DFT results

Crystal & Space group & System & Method & Remark & Result & experiment \\
\hline
CNi2 & I4/mcm & at 8 GPa & LDA & - & density of states within about 0.2 eV of the Fermi level 0.345 states/eV per atom & - \\
Y3TiO & Pm-3m & on the lattice of Y3ZrO & r²SCAN & - & density of states within about 0.2 eV of the Fermi level 1.457 states/eV per atom; Drude plasma energy (mean over directions) 2.642 eV; resistivity times mean free path, ρλ (mean over directions) 17.11 10⁻¹⁶ Ω m² & - \\
AuP2Si & P-4m2 & - & LDA & - & density of states within about 0.2 eV of the Fermi level 0.381 states/eV per atom; mean Fermi velocity 4.452 10⁵ m/s; shear modulus (Hill average) 36.54 GPa; Young's modulus (Hill average) 98.47 GPa; elastic constant C11 140.8 GPa; elastic constant C12 71.96 GPa & - \\
cubic rhenium trioxide & - & - & SOGGA & - & density of states within about 0.2 eV of the Fermi level 0.216 states/eV per atom; mean Fermi velocity 8.843 10⁵ m/s; Drude plasma energy (mean over directions) 5.775 eV; resistivity times mean free path, ρλ (mean over directions) 13.03 10⁻¹⁶ Ω m² & plasma energy = 5.5 eV \\
SSnTe & P63mc & +2% uniaxial strain along [1-100] & HSE03+SOC & - & density of states within about 0.2 eV of the Fermi level 0.158 states/eV per atom & - \\
plutonium trichloride (PuCl3) & P63/m & - & HSE & doubtful & density of states within about 0.2 eV of the Fermi level 0.732 states/eV per atom; spin polarisation near the Fermi level 100 % & - \\
Ga2LiSc & R-3m & - & MS-PBEl & - & density of states within about 0.2 eV of the Fermi level 0.339 states/eV per atom; mean Fermi velocity 5.687 10⁵ m/s & - \\
P2ScTaTi2 & I4mm & - & HSE & - & density of states within about 0.2 eV of the Fermi level 0.281 states/eV per atom & - \\
Cu2Hf & P6/mmm & +0.75% biaxial strain in the (0001) plane & GGA-PBEsol & - & density of states within about 0.2 eV of the Fermi level 0.504 states/eV per atom; mean Fermi velocity 4.479 10⁵ m/s; mean in-plane stress, positive in tension 1.637 GPa & - \\
AlIn3N3Sb & Pmm2 & - & r²SCAN & - & density of states within about 0.2 eV of the Fermi level 0.122 states/eV per atom & - \\
BaCdCu2P2 & P-3m1 & - & mTASK & - & density of states within about 0.2 eV of the Fermi level 0.047 states/eV per atom & - \\
AgCu2Ni & P2/m & - & LDA & - & density of states within about 0.2 eV of the Fermi level 0.510 states/eV per atom; mean Fermi velocity 4.981 10⁵ m/s & - \\
ZrCo3B & Pm-3m & - & HISS & doubtful: the average over energy may be far from the value at the Fermi level itself, and can even change the other way & density of states within about 0.2 eV of the Fermi level 0.089 states/eV per atom & - \\
NiPd2Ti & P4/mmm & at 9 GPa & HSE & - & density of states within about 0.2 eV of the Fermi level 0.256 states/eV per atom; mean Fermi velocity 3.350 10⁵ m/s & - \\
Sc3Te & Cmcm & - & GGA-PBEsol & - & density of states within about 0.2 eV of the Fermi level 1.173 states/eV per atom; shear modulus (Hill average) 38.43 GPa; Young's modulus (Hill average) 97.62 GPa; Poisson's ratio (Hill average) 0.270; longitudinal speed of sound in a polycrystal 5.057 km/s; transverse speed of sound in a polycrystal 2.839 km/s & - \\
Al2CaGa4 & I4/mmm & on the lattice of CaMg2Ga4 & r²SCAN+SOC & - & density of states within about 0.2 eV of the Fermi level 0.422 states/eV per atom & - \\